PBEsol0 run on GeTi2O6 (C2, monoclinic) finished: theoretical direct band gap = 6.116 eV
r²SCAN run on In2PSb (P-4m2, tetragonal), on the lattice of In2PAs finished: theoretical direct band gap = 0.435 eV
r²SCAN run on Cd3Se2Te (Cmc21, orthorhombic) (remark: without LO-TO splitting) finished: highest-frequency Γ mode without LO–TO splitting = 184 cm^-1
r2SCAN+D3(BJ) run on Zn4MgO5 (R-3m, rhombohedral) finished: theoretical E_gap = 2.04 eV; vs measured: Zn0.8Mg0.2O (alloy, wurtzite, P63mc): optical gap = 3.75 eV (film, 300 K, nominal composition, Mg fraction 0.1725 by EDX, Tauc plot of absorption)
LDA run on Pt2HfCa (Amm2, orthorhombic), on the lattice of BaHfPt2 finished: average nearest-neighbor distance = 2.775 Å, mean Ca-site bond distance (CN = 5) = 3.102 Å
PBEsol run on SnGaScO5 (P2/m, monoclinic) finished: conduction-band effective mass = 0.34 m_e
PBE+U run on Co4MnO5 (P3m1, trigonal) finished: enthalpy of formation = -1.41 eV per atom
PBEsol run on Al2Cu3Co2 (R3m, rhombohedral), +1% biaxial strain in the (0001) plane finished: magnetic moment per atom = 0.36 μ_B/atom
PBE run on Co11Tb3B4 (P6/mmm, hexagonal) finished: mean atomic volume = 11.9 Å^3/atom
PBE run on Pb2SnSr (P4/mmm, tetragonal), at 0.5 GPa (remark: doubtful) finished: average DOS within approximately ±0.2 eV of the Fermi level = 0.417 states/eV per atom, Fermi velocity averaged over the Fermi surface = 4.709 10⁵ m/s
PET-OMat-S (machine-learned potential) run on GaAl3N4 (Pm-3m, cubic), at 8 GPa (remark: without LO-TO splitting) finished: highest-frequency Γ mode without LO–TO splitting = 689 cm^-1
PBEsol run on wurtzite MgO (P63mc), -0.8% uniaxial strain along [11-20] finished: mean atomic volume = 11.8 Å^3/atom; vs measured: unstrained MgO (Fm-3m): volume = 9.34 Å³/atom (296 K, diffraction)
PET-OMAD-S (machine-learned potential) run on PbGeCSi (P3m1, trigonal), -2.4% biaxial strain in the (0001) plane finished: ΔE vs. the undeformed cell = 13.12 meV per atom, mean biaxial stress (tension positive) = -4.636 GPa
PBEsol run on FeCo (Amm2, orthorhombic), +1.2% biaxial strain in the (100) plane finished: mean atomic volume = 11.0 Å^3/atom; vs measured: unstrained FeCo (Pm-3m): volume = 11.66 Å³/atom (diffraction)
PBE run on MgSiN2 (P3m1) finished: mean atomic volume = 11.1 Å^3/atom
PBE run on Cd3AgPt3Co (P4mm, tetragonal), on the lattice of CoAu3AgCd3 finished: average DOS within approximately ±0.2 eV of the Fermi level = 0.704 states/eV per atom, spin polarization near E_F = -54.22 %, largest local magnetic moment (spin contribution) = 1.786 μB
PBEsol run on SnZr2SiO8 (I-4m2, tetragonal), -1% biaxial strain in the (001) plane finished: theoretical direct band gap = 3.351 eV
PBE run on CrNb4CN4 (R3m, rhombohedral) finished: mean atomic volume = 10.5 Å^3/atom
PBE run on Bi2Pb4PN (Amm2, orthorhombic) finished: enthalpy of formation = 0.28 eV per atom
PBE+D3(BJ) run on VMo2WS8 (P3m1, trigonal) finished: magnetic moment per atom = 0.06 μ_B/atom
BLYP+D3 run on wurtzite GaP finished: lowest optical phonon frequency at Γ (imaginary shown as negative) = 81.08 cm^-1
PET-MAD-S 1.6 (machine-learned potential) run on CaKI3 (P4/mbm, tetragonal) (remark: without LO-TO splitting) finished: highest-frequency Γ mode without LO–TO splitting = 179 cm^-1
PET-OMat-S (machine-learned potential) run on AlIn5N6 (P31m, trigonal) finished: Hill shear modulus = 63.11 GPa, Hill-averaged Young's modulus = 163.1 GPa, c11 = 221.8 GPa, c12 = 96.57 GPa, c13 = 75.85 GPa, c33 = 235.2 GPa
WC run on VCl2 (C2/m, monoclinic) finished: magnetic moment per atom = 0.00 μ_B/atom